First-principles data

| Crystal | Symmetry | Case | Method | Remark | Result | lab value |
|---|---|---|---|---|---|---|
| zinc blende SiGe | F4̄3m, no. 216 | - | PBEsol | - | polycrystalline longitudinal sound velocity 6.324 km/s; shear sound speed (polycrystalline) 3.819 km/s; Debye temperature from elastic wave velocities 453.8 K | - |
| monoclinic PtPd(100) surface | C2/m, no. 12 | 18.2 Å film | PBEsol | doubtful: it includes the strain energy of another functional's geometry | surface energy per unit area 1.88 J/m2 | - |
| trigonal tin(IV) oxide | P3₂21, no. 154 | - | MACE-MPA-0 (machine-learned potential) | - | atomic volume 19.4 Å³ per atom | SnO2 (P42/mnm): volume 11.92 Å³/atom (diffraction) |
| rhombohedral LiMgOs₂O₆ | R32, no. 155 | - | r²SCAN | doubtful: it includes the strain energy of another functional's geometry | formation enthalpy -1.56 eV atom⁻¹ | - |
| tetragonal NbRu₂Al(110) surface | P4/mmm, no. 123 | 4.4 Å film | PBE | - | mean NN distance 2.578 angstrom; z_max − z_min of the slab's atomic positions 2.322 angstrom; minimum distance between any two atoms 2.568 angstrom | - |
| manganese bismuthide | - | (101̄0)-oriented slab, about 11 Å thick, with P for the outermost Bi | PBE | - | workfunction 4.58 eV | - |
| romarchite (tin(II) oxide) | - | 2D sheet, 2 layers | PBE+D3(BJ) | - | energy of cleavage 0.57 J/m2 | - |
| orthorhombic Na₄Cu₂Ti₂S₇Cl | Pmm2, no. 25 | middle pair | r²SCAN | - | DOS near EF (about ±0.4 eV) 0.411 states/eV per atom | - |